compound & symmetry & case & functional & remark & formation energy per atom [eV per atom] & measured \\
\hline
InAlB$_{4}$SbAs$_{5}$ & Cm & - & r2SCAN & - & 0.10 & - \\
CuFeBa$_{4}$O$_{4}$F$_{4}$ & Cmmm & - & PBEsol & - & -2.72 & - \\
AlIn$_{3}$Sc$_{4}$N$_{8}$ & R3m & - & PBEsol & - & -1.08 & - \\
TiPt$_{3}$TeSe$_{7}$ & Cm & atomically thin sheet, number of layers: 1 & MACE-MPA-0 (machine-learned potential) & doubtful: it includes the strain energy of another functional's geometry & -0.47 & - \\
MgTe & R-3m & - & PET-MAD-S 1.6+D3(BJ) (machine-learned potential) & - & -0.98 & MgTe (P63mc): formation enthalpy = -208 kJ/mol (powder, tabulated experimental enthalpy) \\
Ti6Fe2Co3Ir & I4mm & - & PBEsol & - & -0.51 & - \\
Al$_{3}$Co$_{4}$Fe & P4/mmm & - & PET-OMat-S (machine-learned potential) & - & -0.46 & - \\
RuNi5 & Amm2 & - & r2SCAN & - & 0.10 & - \\
MgCdSc3Ag & I4/mmm & - & r2SCAN & - & -0.23 & - \\
β-tellurium trioxide & - & - & PBEsol & - & -0.88 & formation enthalpy = -348 kJ/mol (298 K) \\
In5Ga3NAs7 & R3 & - & PBEsol & - & -0.04 & - \\
BiSn$_{3}$Au$_{6}$ & Cmc2$_{1}$ & - & HSE06 & doubtful: it includes the strain energy of another functional's geometry & 0.00 & - \\
Ga$_{4}$Ni$_{4}$Ru$_{3}$FeMn$_{4}$ & P$\bar{4}$3m & - & HSE06 & doubtful & -0.34 & - \\
NbSe5 & Cmcm & sheet, 1 layer & PET-OMAD-S (machine-learned potential) & doubtful: it includes the strain energy of another functional's geometry & -0.46 & - \\
CoRhSrAs$_{2}$ & I$\bar{4}$m2 & - & PBEsol & - & -0.70 & - \\
CrWB8 & Pmmm & - & OFR2 & - & -0.20 & - \\
Zn$_{3}$Hg$_{2}$S$_{4}$Se & Cm & - & r2SCAN & - & -0.66 & - \\
AgAu$_{2}$ & I4/mmm & - & optB86b-vdW & doubtful: it includes the strain energy of another functional's geometry & -0.04 & - \\
LaSr$_{2}$Te$_{3}$ & P$\bar{3}$m1 & - & r2SCAN & - & -1.95 & - \\
ordered Ga$_{2}$S$_{1.5}$Te$_{1.5}$ & Cm & - & HSE06+D3(BJ) & doubtful: it includes the strain energy of another functional's geometry & -0.46 & - \\
ZnCa & R$\bar{3}$m & - & TM & doubtful: it includes the strain energy of another functional's geometry & -0.11 & - \\
ordered Ta$_{1.25}$Nb$_{0.75}$C & Cm & - & PBEsol & - & -0.62 & - \\
Pt$_{2}$IrB$_{2}$ & C2/m & - & HSE06 & doubtful: it includes the strain energy of another functional's geometry & -0.27 & - \\
Pd$_{3}$Te$_{2}$Se$_{2}$ & Cm & - & SG4 & doubtful: it includes the strain energy of another functional's geometry & -0.33 & - \\